Calculated properties

Formula  Symmetry  Case  Theory  Remark  Result  experiment
half-Heusler TiPtGe  F-43m  Lu substituting for Pt, 12.5% Lu  hybrid DFT (HSE06)  -  total spin moment ms of the cell 3 μ_B  -
PtNb2Se6  C2/m, No. 12  neutral Se-site vacancy (site 3 of 3), supercell of 27 atoms  r2SCAN+D3(BJ)  -  N(E) within ~0.4 eV of EF 0.302 states/eV per atom  -
ordered Ta0.5Nb0.5FeCoGa  P-4m2, No. 115  -  WC  -  N(E) within ~0.4 eV of EF 0.613 states/eV per atom; spin polarization near EF 54.32 %; largest local spin magnetic moment μ_spin 0.571 μ_B; magnetocrystalline anisotropy K per atom (K > 0 for an easy axis) 0.000 meV atom⁻¹; K_MCA (> 0 for an easy axis) -0.004 MJ/m³  -
AgInSeSO8  Cm  -  GAM  -  formation enthalpy -1.0 eV atom⁻¹  -
A15 Mo3Sn  Pm-3n  Be substituting for Sn, 1 in 8  HSE12s  -  N(E) within ~0.4 eV of EF 0.443 states/eV per atom  -
TiBi  P4/nmm, No. 129  isolated sheet, 1 ML  r2SCAN+D3(BJ)  -  formation enthalpy -0.1 eV atom⁻¹  -
Hf3Ir3GaGe2(10-10) surface  P-62m, No. 189  t_film = 22.5 Å  DFT (r2SCAN)  -  electron work function 4.1 eV  -
SrRuNiSi2  I-4m2  (100) surface, 4.0 Å film  DFT (PBEsol)  -  electron work function 3.8 eV  -
orthorhombic BaCu2Se2  -  -  HSE12s  -  calculated bandgap energy 1.8 eV  band gap 1.63 eV (diffuse reflectance)
BaAu2AgGa  I-4m2, No. 119  -  hybrid DFT (HSE06)  -  N(E) within ~0.4 eV of EF 0.361 states/eV per atom  -
Sb2S3 (antimony trisulfide)  P2_1/c, No. 14  isolated sheet, 1 ML  rVV10  doubtful: it relaxed to a cell whose proportions differ from the given one's by over 8%  calculated bandgap energy 1.7 eV  bulk Sb2S3 (Pnma): band gap 1.62 eV
RhPdCuIn  F-43m, No. 216  -  r2SCAN+SOC  -  formation enthalpy -0.4 eV atom⁻¹  -
Ca6Cu2N4SO  I4/mmm, No. 139  -  DFT (PBEsol)  -  bulk modulus B 85 GPa  -
Na3Ba3PBi2  P-62m, No. 189  -  DFT (r2SCAN)  -  formation enthalpy -0.9 eV atom⁻¹  -
WV3SeTe7  Cm, No. 8  -  HSEsol  -  largest local spin magnetic moment μ_spin 1.438 μ_B  -
Rh7Ni  Fm-3m  neutral Rh vacancy (next to 2 Ni and 10 Rh), 32-atom cell  hybrid DFT (HSE06)  -  N(E) within ~0.4 eV of EF 0.779 states/eV per atom; spin polarization near EF -5.08 %; largest local spin magnetic moment μ_spin 1.495 μ_B  -
BaOsCoO6(11-20) surface  P312, No. 149  t_film = 5.1 Å  hybrid DFT (HSE06)  -  ionization energy 7.2 eV  -
Ni2Sn3  -  (0001)-oriented film, ~11 Å thick, outermost Ni replaced by Co  HSE12  doubtful  electron work function 3.9 eV  -
Sc3Cu6Ga5  C2/m, No. 12  neutral Sc-site vacancy (12-fold site), supercell of 28 atoms  hybrid DFT (HSE06)  -  N(E) within ~0.4 eV of EF 0.365 states/eV per atom  -
Sc2TiRu3Si3  Cm, No. 8  Ni dopant on a Si site (next to 3 Ru, 4 Sc and 2 Ti), 1 in every 9 substituted  AM05  doubtful: the average over energy may be far from the value at the Fermi level itself, and can even change the other way  N(E) within ~0.4 eV of EF 0.415 states/eV per atom  -
TiMo2Al2  P4/mbm  neutral Al vacancy, 30-atom cell  hybrid DFT (HSE06)  -  N(E) within ~0.4 eV of EF 0.290 states/eV per atom  -
Bi2O2ClBr  -  neutral Br vacancy in a sheet, under -2% of biaxial strain in its plane, 24-atom cell, from the pure elements  WC  doubtful: it includes the strain energy of another functional's geometry  formation energy 3.0 eV  -
YSc2Pd3(110) surface  P4/mmm, No. 123  t_film = 9.4 Å  DFT (r2SCAN)  -  surface energy per unit area 1.2 J m-2  -
InMnVF6(11-20) surface  P312, No. 149  t_film = 11.0 Å  DFT (PBEsol)  -  electron affinity (EA) 4.4 eV  -